Computed values

trigonal WVSi<sub>3</sub>C<sub>5</sub> [P3m1] was studied in PET-OMat-S (machine-learned potential), where its lowest Γ-point phonon frequency excluding acoustic modes (imaginary reported as negative) equals 71.82 cm^-1.
cubic CaFe<sub>3</sub>O<sub>4</sub> [Pm-3m] (↑↑↓) was studied in HSE06 (remark: doubtful), where its calculated bandgap energy equals 1.63 eV.
Within r2SCAN+D3(BJ), CO2 [P42/mnm] is found to have an average electron effective mass of 0.70 m0.
Measurements on InSb (F-43m) find a volume of 34.12 Å³/atom (diffraction). orthorhombic indium monoantimonide [Pmna] was studied in PBEsol, where its volume equals 27.3 Å³ per atom.